Crystal & Symmetry & Case & Method & Remark & Result & measured \\
\hline
Pb2RuTaO6 & Pmm2 & - & PBEsol & - & heat of formation -1.70 eV per atom & - \\
AlYO3 & R-3c & - & LDA & - & heat of formation -3.71 eV per atom & AlYO3 (perovskite, Pnma): formation enthalpy = -1813.4 kJ/mol (298 K) \\
InBSb2 & P3m1 & - & PET-OMat-S (machine-learned potential) & - & heat of formation 0.42 eV per atom & - \\
15R-SiC & R3m & +0.5% biaxial strain in the (0001) plane & r2SCAN & - & ε(0) 10.0 & unstrained SiC (15R, R3m): static permittivity = 9.7 (in the basal plane) \\
Y2ScInN4 & I4/mmm & +2% biaxial strain in the (110) plane & PBE & - & cell parameter a 4.792 Å; c 9.781 Å; mass density 5.822 g/cc; mean nearest-neighbor separation 2.350 Å; smallest first-neighbour distance of indium 2.396 Å; longest center-to-vertex distance in the In coordination polyhedron 2.623 Å & - \\
Sn2SeO3 & R-3m & - & r²SCAN+rVV10 & - & effective mass of electrons 0.27 m_e & - \\
Zn2CdMg3Se6 & P3m1 & - & MACE-MPA-0 (machine-learned potential) & without LO-TO splitting & highest optical phonon frequency at Γ 309 cm-1 & - \\
NaMnAs & P4/nmm & +2.4% biaxial strain in the (110) plane & PBEsol & - & max. atomic spin moment ms 3.376 Bohr magnetons; energy relative to the unstrained structure 5.491 meV atom⁻¹; average in-plane stress (tensile positive) 1.896 GPa & unstrained NaMnAs (tetragonal Cu2Sb-type, P4/nmm): ordered moment = 4 μB (powder, for Mn, neutron diffraction) \\
In3GaAl3P7 & R3m & - & MACE-MPA-0 (machine-learned potential) & - & heat of formation -0.39 eV per atom & - \\
Ni5CoFe4 & P4/mmm & - & PET-OMat-S (machine-learned potential) & without LO-TO splitting & highest optical phonon frequency at Γ 283 cm-1 & - \\
hexagonal CdTe & - & biaxial ε∥ = -0.5%, (0001) plane & Stillinger-Weber (force field) & - & minimum optical phonon frequency ω_min at the Γ point (imaginary modes negative) 53.43 cm-1 & - \\
BeNaKF4 & P6_3 & - & SevenNet-0 (machine-learned potential) & - & heat of formation -3.01 eV per atom & - \\
InSr2LiSb2 & Pmn2_1 & shear strain of +0.75% between the [010] and [001] directions & PBEsol & - & computed energy band gap 0.00 eV & - \\
ZnMgO2 & Fd-3m & - & PBEsol & - & volume 9.5 Å3/atom & - \\
SrSnS3 & Pnma & - & HSEsol & doubtful: the step to a band edge, which was taken from another method's bands, may not hold here & computed direct band gap 1.760 eV & - \\
cubic GeSe & - & - & TPSS & - & computed energy band gap 0.00 eV & GeSe (Pnma): band gap = 1.0 eV (single crystal, optical absorption) \\
Chevrel-phase TlMo6S8 & - & - & PBEsol & - & volume 18.3 Å3/atom & - \\
ZnSnO2 & I4mm & - & PBE+D3(BJ) & doubtful & mean clamped-ion dielectric constant 5.280; orientationally averaged refractive index in the long-wavelength limit 2.298 & - \\
Cu2ZnSnSe4 & I-42m & +1.5% biaxial strain in the (100) plane & PBE & without LO-TO splitting & highest optical phonon frequency at Γ 210 cm-1 & unstrained Cu2ZnSnSe4 (I-4): highest zone-centre phonon = 236 cm⁻¹ (powder, Raman) \\
PdSe2O5 & C2/c & shear strain of +2.25% between the [001] and [010] directions & rev-vdW-DF2 & - & energy relative to the unstrained structure 0.564 meV atom⁻¹; shear stress component 0.553 GPa & - \\
ScBiSeTe2 & - & two-dimensional structure & MACE-MPA-0 (machine-learned potential) & - & heat of formation -0.82 eV per atom & - \\
ReWCo2O8 & P2 & - & PBE+U & doubtful & net magnetization 0.42 μ_B/atom & - \\
BP2N & Pmm2 & - & PBE & - & heat of formation 0.35 eV per atom & - \\
EuRu8Zn3 & I41/amd & - & PBE+U & - & net magnetization 0.55 μ_B/atom & - \\
MnCu3 & Pmmm & in the unit cell of Cu3Zn & RPBE & - & computed energy band gap 0.00 eV & - \\
CuSb2Au & Cmmm & - & MS2 & doubtful: it includes the strain energy of another functional's geometry & heat of formation 0.29 eV per atom & - \\
SnAuInLi & F-43m & - & PBEsol & - & density of electronic states g(E) within roughly 0.2 eV on either side of the Fermi level 0.449 states/eV per atom; stiffness matrix element C11 66.95 GPa; stiffness matrix element C12 67.03 GPa; stiffness matrix element C44 3.84 GPa & - \\
Al4As3Sb & Pmm2 & - & PET-OMat-S (machine-learned potential) & - & G_Hill 36.50 GPa; polycrystalline Young's modulus (Hill) 91.54 GPa; νH 0.254; Vickers hardness HV from an empirical formula 5.512 GPa; speed of sound (longitudinal, polycrystalline) 5.426 km/s; S-wave velocity of the polycrystalline material 3.116 km/s & - \\
KMnAs & P4/nmm & - & r2SCAN & - & computed energy band gap 1.24 eV & - \\
ZrSiTe & P4/nmm & biaxial ε∥ = +0.5%, (100) plane & r²SCAN+rVV10 & - & minimum optical phonon frequency ω_min at the Γ point (imaginary modes negative) 71.08 cm-1 & - \\
rock salt BiSc & Fm-3m & - & PBEsol & - & density of electronic states g(E) within roughly 0.2 eV on either side of the Fermi level 0.202 states/eV per atom; mean magnitude of the group velocity on the Fermi surface 6.048 10⁵ m/s & - \\
NbW & Cmmm & - & MACE-MPA-0 (machine-learned potential) & - & heat of formation -0.05 eV per atom & - \\